When F6 In2 Mn1 Zn1 (space group Fm-3m, #225) (uniaxial strain ∥ [110]: -3%, transverse dimensions constant) is calculated with DFT-PBEsol, the largest atomic spin magnetic moment is 4.515 μB, the MAE (positive for easy axis) is 0.000 meV per atom, the magneto-crystalline anisotropy energy (MAE) per volume (positive values favour an easy axis) is -0.002 MJ/m³, the orbital moment of the most magnetic element is 0.000 μB, the strain energy is 5.747 meV per atom and the uniaxial stress (tension positive) is -3.675 GPa.

We ran r2SCAN+D3(BJ) on ordered Al3Te3.5Se0.5 (space group Pm, #6) (P = 1.5 GPa) (remark: doubtful: the average over energy may be far from the value at the Fermi level itself, and can even change the other way) and found that its density of states N(E) averaged over approximately EF ± 0.4 eV is 0.186 states/eV per atom.

We ran DFT-HSE06 on Rb4In4As3P (space group P1) (on the lattice of K4In4As3P) and found that its calculated Eg^dir is 1.454 eV and its hole conductivity effective mass (directional harmonic mean) is 0.976 m₀.

When Al2 Cr1 Mn1 Pt4 (space group P4/mmm, #123) is calculated with OFR2 (remark: not the ground state), the magnetization M is 1.0 Bohr magnetons per atom.

When Ga1 Sb1 Se2 Te1 (space group R3m, #160) (P = 8 GPa) is calculated with r2SCAN+D4, the calculated band-gap energy is 0.0 eV.

We ran DFT-r2SCAN on LiCu7O4 (space group C2/m) and found that its ρ is 5.612 g/cm3, its average nearest-neighbor distance ⟨dNN⟩ is 1.832 Å, its a-axis lattice constant is 5.996 Å, its lattice parameter b is 6.015 Å, its c lattice constant is 8.464 Å and its lattice angle β of the conventional cell is 90.77 deg.

We ran DFT-r2SCAN on B1 Ga3 In1 P5 (space group R3m, #160) and found that its hole conductivity effective mass (directional harmonic mean) is 0.279 m₀.

We ran DFT-r2SCAN on Ni1 Pt1 Si4 (space group P2_12_12, #18) (constrained to the NiPtGe4 lattice) and found that its average nearest-neighbor distance ⟨dNN⟩ is 2.412 Å and its average distance from the Si site to its 5 nearest neighbors is 2.517 Å.

When Cu1 Hf1 (space group Pm-3m, #221) is calculated with DFT-r2SCAN, the magnetization M is 0.0 Bohr magnetons per atom.

When Co1 Ga1 O6 Sr1 (space group P-31m, #162) is calculated with v2-sregTM (remark: doubtful: the cells may be in different spin or electronic states, so their differences needn't come from the stated change), the magnetization M is 0.2 Bohr magnetons per atom.

When CuBiS (space group P1) is calculated with PET-OMat-S (machine-learned potential), the E_form is -0.1 eV/atom.

We ran DFT-r2SCAN on Cu2 Mn1 Ni8 (space group C2/m, #12) and found that its E_form is 0.0 eV/atom.

When Cu2 Ge1 Se8 Si1 Tl2 (space group C2, #5) is calculated with DFT-PBEsol, the E_form is -0.3 eV/atom.

We ran SevenNet-l3i5+D3(BJ) (machine-learned potential) on C6H16ClIN2Zn (space group C2/c, #15) and found that its volume is 10 Å³ per atom. Experimentally, it has a volume of 10.90 Å³/atom (100 K, diffraction).

We ran DFT-PBEsol on Al2 Ga1 Ni3 Zr3 (space group Amm2, #38) and found that its ρ is 6.842 g/cm3, its average nearest-neighbor distance ⟨dNN⟩ is 2.553 Å, its a-axis lattice constant is 3.498 Å, its lattice parameter b is 11.69 Å, its c lattice constant is 6.805 Å and its average distance from the Ni site to its 9 nearest neighbors is 2.623 Å.

We ran DFT-PBEsol on Rh2 Si2 U1 (space group I4/mmm, #139) and found that its density of states N(E) averaged over approximately EF ± 0.4 eV is 1.447 states/eV per atom and its largest atomic spin magnetic moment is 1.632 μB. Experiment gives Rh2 Si2 U1 (I4/mmm) an ordered moment of 2 μB (ThCr2Si2 type, for U).